| Formula | Symmetry | experiment | Functional | Bulk modulus [GPa] |
|---|---|---|---|---|
| layered LiCoO2 | R-3m | bulk modulus 149 GPa | rVV10 | 147 |
| EuF2 | Fm-3m | bulk modulus 64.4 GPa (fluorite, single crystal, 300 K, adiabatic, from single-crystal constants, ultrasonic pulse) | r2SCAN, Reuss's bound at 300 K | 72 |
| Th3P4-type La3S4 | - | bulk modulus 74 GPa | SCAN | 80 |
| rock-salt NaBr | Fm-3m | bulk modulus 19.9 GPa (NaCl structure, 298 K, adiabatic) | vdW-DF-cx | 20 |
| zinc blende CdSe | - | CdSe (P63mc): bulk modulus 53 GPa | PBE+D3 | 50 |
| spinel Fe2MnO4 | Fd-3m | bulk modulus 185 GPa (spinel) | PBE0 | 176 |
| Ni2YB2C | I4/mmm | bulk modulus 201.6 GPa (single crystal, 77 K, from ultrasonic single-crystal elastic constants) | LDA | 214 |
| orthorhombic PbCsBr3 | - | bulk modulus 15.5 GPa | vdW-DF-cx, Reuss's bound, as under hydrostatic pressure | 16 |
| YAB (YAl3B4O12) | R32 | - | r2SCAN+rVV10 | 209 |
| galena (PbS) | Fm-3m | bulk modulus 52.9 GPa | r2SCAN0 | 61 |
| rock salt ZrC | - | bulk modulus 220 GPa (single crystal, 298 K) | HSE06+D3 | 252 |
| rock salt SnTe | - | bulk modulus 37.8 GPa (isotropic average of measured elastic constants) | GGA-PBE | 41 |
| tetragonal WSi2 | I4/mmm | bulk modulus 222 GPa | HSE06 | 243 |
| olivine Mg2SiO4 | - | bulk modulus 128 GPa (forsterite, adiabatic) | optB88-vdW | 125 |
| rock salt RbF | Fm-3m | bulk modulus 27.72 GPa (rock salt, 295 K, adiabatic, from single-crystal constants, ultrasonic pulse) | r²SCAN | 30 |
| magnetite (Fe3O4) | - | bulk modulus 180 GPa (magnetite, single crystal, isothermal, natural crystal, single-crystal X-ray diffraction) | BLYP | 159 |
| ferroelectric NaNO2 | - | bulk modulus 21.9 GPa (single crystal, X-ray diffraction in a diamond anvil cell) | PET-OMAD, Reuss's bound at 300 K, on a structure that the potential relaxed and DFT didn't | 17 |
| LiN3 | C2/m | bulk modulus 19.1 GPa (equation of state) | RPBE, Reuss's bound, as under hydrostatic pressure | 26 |
| matlockite-type PbBrF | - | - | GGA-PBEsol | 47 |
| rhombohedral BiFeO3 | R3c | bulk modulus 100 GPa (powder, synchrotron XRD in a diamond anvil cell at room temperature) | r2SCAN+D3 | 118 |
| body-centered cubic Ba | - | bulk modulus 10.5 GPa (isothermal) | HSEsol | 9 |
| Re2P | Pnma | bulk modulus 304 GPa (powder) | optB86b-vdW | 308 |
| eta-Ni3Ti | - | - | vdW-DF-cx | 213 |
| FeCaSi2O6 | C2/c | bulk modulus 120 GPa (hedenbergite) | HSE06+D3, Reuss's bound, as under hydrostatic pressure | 118 |